DFT results

Calculations on Ag2Au in I4/mmm with MACE-MPA-0 (machine-learned potential) (remark: without LO-TO splitting) yield a top optical phonon of 134 cm⁻¹. With HISS+SOC, we obtain for LaIr2Al2 in I4/mmm a calculated band gap of 0.00 eV. Calculations on Nb3B4 in Immm with SevenNet-l3i5 (machine-learned potential) yield a volume of 10.6 Å³ per atom. As measured, it has a volume of 10.97 Å³/atom (diffraction). Calculations on AgHg2GaSe4 in I-42m with HSE06 hybrid DFT yield an energy of formation of -0.45 eV per atom. With HISS, we obtain for BeZn3S2Se2 in Pm a mean electron mass of 0.23 electron masses. Calculations on ZrTiB4 in P6/mmm (2 + 2 superlattice) with HISS yield a volume of 9.2 Å³ per atom. With r2SCAN meta-GGA, we obtain for HfPtS2Se2 in C2/m a mean electron mass of 0.28 electron masses. Calculations on Cd3HgSe2STe in Cm with mBJ yield a calculated smallest direct gap of 1.145 eV. With HSE06 hybrid DFT, we obtain for HfCuAl in P4/nmm a volume of 16.9 Å³ per atom. With SevenNet-0 (machine-learned potential), we obtain for GaIn2AlN4 in Cmmm (on the lattice of ScIn2AlN4) a lowest optical phonon at the zone centre (negative if imaginary) of -236.5 cm⁻¹. With r2SCAN meta-GGA, we obtain for Zr2N2Te in P63/mmc (+2% biaxial strain in the (0001) plane) a lattice constant a of 3.779 Å, a lattice constant c of 13.87 Å, a density of 6.543 g/cm³, a mean distance to the nearest neighbour of 2.323 Å, a shortest distance from N to its first shell of neighbours of 2.127 Å and a longest distance from N to its first shell of neighbours of 2.216 Å. Calculations on K2PdPt2Te4 in Fmmm with DFT (PBEsol) (remark: doubtful: the gap is so narrow that the bands may be inverted) yield a hole mass (harmonic mean over directions) of 0.275 m_e. With MACE-MPA-0 (machine-learned potential), we obtain for ZrFe4Au in F-43m a volume of 14.2 Å³ per atom. With HSE12s, we obtain for Ni2Ag3 in R-3m (remark: doubtful) a volume of 16.0 Å³ per atom. Calculations on ScHf4Ti in Amm2 (+1.2% biaxial strain in the (100) plane) with r2SCAN meta-GGA yield a density of states within about 0.2 eV of the Fermi level of 0.695 states/eV per atom, an energy relative to the unstrained cell of 3.697 meV/atom and a mean in-plane stress, positive in tension of 2.288 GPa. Calculations on RbCd3ZnPAs2 in Pmm2 with r2SCAN meta-GGA yield a volume of 25.4 Å³ per atom. Calculations on Al2AsSb in Pmn21 with WC yield a mean electron mass of 0.34 electron masses. Calculations on Rb2LiRhBr6 in P-3m1 with SevenNet-0+D3(BJ) (machine-learned potential) yield an elastic constant C44 of 0.93 GPa, a Poisson's ratio (Hill average) of 0.377, a longitudinal speed of sound in a polycrystal of 2.038 km/s, a transverse speed of sound in a polycrystal of 0.905 km/s and an elastic Debye temperature of 99.43 K. Calculations on YCo in Cmcm (on the lattice of YGe) with HSE06 hybrid DFT yield a density of states within about 0.2 eV of the Fermi level of 0.787 states/eV per atom, a spin polarisation near the Fermi level of -36.62 % and a largest spin moment on one atom of 1.981 μB. With MS2, we obtain for Tl2SiCl6 in Fm-3m a volume of 25.4 Å³ per atom. Calculations on HfNb2O7 in Pa-3 (at 2 GPa) with HSE06 hybrid DFT yield a calculated smallest direct gap of 5.385 eV. With SG4, we obtain for Sr3CaS2O2 in P4/mmm a hole mass (harmonic mean over directions) of 0.757 m_e, a shear modulus (Hill average) of 43.32 GPa, a Young's modulus (Hill average) of 106.2 GPa, a highest zone-centre vibration of the computed cell of 324.4 cm⁻¹, a Poisson's ratio (Hill average) of 0.226 and a longitudinal speed of sound in a polycrystal of 5.660 km/s. With DFT-LDA, we obtain for CsAcSeTe in R3m a calculated band gap of 1.83 eV. With r2SCAN meta-GGA, we obtain for ZrFeNiSi2 in I-4m2 a lattice constant a of 3.732 Å, a lattice constant c of 9.677 Å, a density of 6.455 g/cm³ and a mean distance to the nearest neighbour of 2.371 Å. With DFT (PBEsol), we obtain for RbK2LaBr6 in R3 (+1% biaxial strain in the (0001) plane) a volume of 40.8 Å³ per atom. Calculations on Ba2Li3Al in Cm (on the lattice of Ba2Zn3Al) with HSE06 hybrid DFT (remark: doubtful: the average over energy may be far from the value at the Fermi level itself, and can even change the other way) yield a density of states within about 0.2 eV of the Fermi level of 0.414 states/eV per atom. Calculations on Ca2PdIn in P4/mmm with TPSS yield a density of states within about 0.2 eV of the Fermi level of 0.480 states/eV per atom and a mean Fermi velocity of 6.641 10⁵ m/s. With HSE06 hybrid DFT, we obtain for HgZnPb2Bi4 in I-4 a density of states within about 0.2 eV of the Fermi level of 0.139 states/eV per atom. With r2SCAN meta-GGA, we obtain for Zr3Ti3CuSe2 in P-62m a density of states within about 0.2 eV of the Fermi level of 0.493 states/eV per atom. Calculations on Cs2NiBr5 in I4mm with PBEsol+DMFT yield a calculated band gap of 0.41 eV. With PET-OMat-S (machine-learned potential), we obtain for AgCr4NiTe8 in F-43m (remark: without LO-TO splitting) a top optical phonon of 234 cm⁻¹. With DFT (PBEsol), we obtain for InBPSb in Pmm2 an energy of formation of 0.05 eV per atom.